α-hafnium, -0.75% isotropic strain within the (10-10) plane by PBE → volume 22.4 Å3/atom [measured: unstrained Hf (P63/mmc): volume 22.35 Å³/atom (diffraction)]
W3Ta5 (P2/m, #10) by PET-MAD-S 1.6 (machine-learned potential) → volume 17.1 Å3/atom
La3Ni2B2N3 (I4/mmm, #139), +2.4% isotropic strain within the (001) plane by LDA → volume 13.9 Å3/atom [measured: unstrained La3Ni2B2N3 (I4/mmm): volume 14.30 Å³/atom (diffraction)]
ZrSiC2 (P63mc) by MACE-MPA-0 (machine-learned potential) → volume 13.3 Å3/atom